Simulation summary

## hexagonal Sc₂TiB₆(10-10) slab (P6/mmm, hexagonal), film thickness 9.3 Å
r2SCAN meta-GGA results
calculated VBM–CBM gap: 0.00 eV

## HfAuN, (010) thin film, roughly 10 angstroms thick, using the ordered phase's crystallographic axes, outermost gold atoms replaced by mercury
GGA-PBEsol results
calculated VBM–CBM gap: 0.00 eV

## orthorhombic Ca₂SnSe₄ (Pbam, orthorhombic)
TASK results
calculated VBM–CBM gap: 0.98 eV

## ZrIBr (Cm)
DD-RSH-CAM results
calculated VBM–CBM gap: 0.82 eV

## monoclinic ordered Hf₀.₆Zr₀.₄SSe (Cm, monoclinic), 2D form, layer count 2
r2SCAN+rVV10 results
calculated VBM–CBM gap: 0.95 eV

## hexagonal Nb₄SnC₂S(11-20) slab (P-6m2, hexagonal), film thickness 4.9 Å
HISS results
calculated VBM–CBM gap: 0.00 eV

## tetragonal Sc₅Ir₄Pd(110) slab (P4/mmm, tetragonal), film thickness 8.9 Å
r2SCAN meta-GGA results
calculated VBM–CBM gap: 0.00 eV

## monoclinic TiRe₂S₃Se₃ (Cm, monoclinic)
HSEsol+SOC results
calculated VBM–CBM gap: 0.53 eV

## monoclinic Pd₅AuIn₆ (P2/m, monoclinic)
GGA-PBEsol results
calculated VBM–CBM gap: 0.00 eV

## BaMgZnGa2 (I-4m2), (100) surface, 9.1 Å film
GGA-PBEsol results
calculated VBM–CBM gap: 0.00 eV

## rhombohedral Ge₉C(11-20) slab (R3m, rhombohedral), film thickness 7.8 Å
HSE06 hybrid DFT results
calculated VBM–CBM gap: 0.22 eV

## LaSbO2Te (I4mm)
HSE06 hybrid DFT results
calculated VBM–CBM gap: 1.33 eV

## tetragonal HfPt₇ (I4/mmm, tetragonal)
GGA-PBEsol results
calculated VBM–CBM gap: 0.00 eV

## Y₄Al₂O, (100) thin film, roughly 11 angstroms thick, using the ordered phase's crystallographic axes, outermost yttrium atoms replaced by scandium
HSE06 hybrid DFT results
calculated VBM–CBM gap: 0.00 eV

## FePt2 (I4/mmm), (001) surface, 11.3 Å film
HSE12s results
calculated VBM–CBM gap: 0.00 eV

## monoclinic CuGaOS(001) slab (P2₁/c, monoclinic), film thickness 14.7 Å
r2SCAN meta-GGA results
calculated VBM–CBM gap: 1.02 eV

## orthorhombic TlF (Pbcm, orthorhombic)
r2SCAN+rVV10 results
calculated VBM–CBM gap: 3.10 eV

## cubic Nb₃Rh(110) slab (Fm-3m, cubic), film thickness 9.0 Å
r2SCAN meta-GGA results
calculated VBM–CBM gap: 0.00 eV
expt.: bulk Nb3Rh (Pm-3n): band gap = 0 eV (a metal, no gap)

## rhombohedral Ag₃Cu₂Al₃(11-20) slab (R3m, rhombohedral), film thickness 5.7 Å
r2SCAN meta-GGA results
calculated VBM–CBM gap: 0.00 eV

## Ta8Pt (Fmmm), (001) surface, 6.8 Å film
HSE06 hybrid DFT results
calculated VBM–CBM gap: 0.00 eV

## tetragonal K₂NaTiOF₅(100) slab (I4mm, tetragonal), film thickness 11.7 Å
GGA-PBEsol results
calculated VBM–CBM gap: 3.95 eV

## tetragonal SrMgZnGe₂ (I-4m2, tetragonal)
HSE06 hybrid DFT results
calculated VBM–CBM gap: 0.00 eV

## tetragonal GaSn₂Sb(110) slab (I-42d, tetragonal), film thickness 9.0 Å
r2SCAN meta-GGA results
calculated VBM–CBM gap: 0.00 eV

## tetragonal HfPd₄In₃ (I4/mmm, tetragonal)
HISS results
calculated VBM–CBM gap: 0.00 eV

## monoclinic Bi₃GaS₃Te₃ (Pm, monoclinic)
HSE06 hybrid DFT results
calculated VBM–CBM gap: 1.08 eV

## tetragonal Fe₅Ir₄ (I4/mmm, tetragonal)
DFT-LDA results
remark: not the ground state
calculated VBM–CBM gap: 0.00 eV

## rhombohedral YNi₄Ga₂Al(11-20) slab (R-3m, rhombohedral), film thickness 8.0 Å
HSE06 hybrid DFT results
calculated VBM–CBM gap: 0.00 eV

## tetragonal CoPt₄Ni(101) slab (P4/mmm, tetragonal), film thickness 10.5 Å
GGA-PBEsol results
calculated VBM–CBM gap: 0.00 eV

## Mg5Rh6Bi (Cmmm), (010) surface, 19.8 Å film
HISS results
calculated VBM–CBM gap: 0.00 eV

## monoclinic Y₈FeSb₃Te₂Se₂ (C2/m, monoclinic)
SG4 results
calculated VBM–CBM gap: 0.00 eV

## monoclinic Sr₂TeH₂ (C2/m, monoclinic)
DD-RSH-CAM results
calculated VBM–CBM gap: 2.70 eV

## tetragonal CaNiGe(100) slab (P4/nmm, tetragonal), film thickness 10.3 Å
DFT-LDA results
calculated VBM–CBM gap: 0.00 eV